First-principles data

compound, space group, functional, remark, calculated band-gap energy [eV], observed
V2CrGa, P4/mmm, r2SCAN meta-GGA, -, 0.00, -
orthorhombic Ir2Ni, "Cmcm, orthorhombic", r2SCAN meta-GGA, -, 0.00, -
trigonal NiAg2K3Cl9, "P-3m1, trigonal", HSE06 hybrid DFT, -, 0.00, -
orthorhombic MoScMgO4, "Imma, orthorhombic", HSE06 hybrid DFT, -, 3.13, -
rhombohedral U3RhRb2O12, "R-3m, rhombohedral", HSE06 hybrid DFT, -, 1.58, -
InSn3Cl7, C2/m, r2SCAN+rVV10, -, 2.61, -
Ti3Pd2In2, R-3m, r2SCAN meta-GGA, -, 0.00, -
monoclinic GaRbAs, "C2/m, monoclinic", HSE06 hybrid DFT, -, 0.83, -
BaMn2AsP, I4mm, HSE06 hybrid DFT, -, 1.04, -
monoclinic ScCs3Cl6, "C2/c, monoclinic", HSE06 hybrid DFT, -, 5.63, -
orthorhombic strontium zinc oxide, "Pnma, orthorhombic", GW (G₀W₀@r2SCAN), -, 4.41, "SrZnO2 (Pnma): band gap = 3.95 eV (nanostructure, optical absorption edge)"
hexagonal Tl3OBr, "P63/mmc, hexagonal", HSE06 hybrid DFT, -, 1.84, -
orthorhombic lanthanum phosphate, "Pnma, orthorhombic", HSE06 hybrid DFT, -, 6.70, LaPO4 (P21/c): optical gap = 8.0 eV (host exciton creation energy near 10 K)
tetragonal IrHf2N2, "I4/mmm, tetragonal", HSE06 hybrid DFT, -, 0.00, -
KRh(SeO4)2, R-3, HSE06 hybrid DFT, -, 3.88, -
orthorhombic TlRbF4, "Pbcm, orthorhombic", r2SCAN meta-GGA, -, 3.36, -
triclinic V3Sc2O8, "P-1, triclinic", GW (G₀W₀@r2SCAN), -, 1.44, -
monoclinic Eu2F5, "C2/c, monoclinic", HSE06 hybrid DFT, -, 0.21, -
BaB2S4, R-3, HSE06 hybrid DFT, -, 3.88, -
Na2NdHoO4, I-4m2, HSE06 hybrid DFT, 4f levels left out, 5.29, -
rhombohedral ScDy3Li4S8, "R-3m, rhombohedral", HSE06 hybrid DFT, 4f levels left out, 2.69, -
orthorhombic V2AuS4, "Imm2, orthorhombic", HSE06 hybrid DFT, -, 0.83, -
orthorhombic Rh2Ge, "Pnma, orthorhombic", HSE06 hybrid DFT, -, 0.00, -
tetragonal ZnLaPO, "P4/nmm, tetragonal", HSE06 hybrid DFT, -, 1.43, band gap = 1.5 eV (approximate)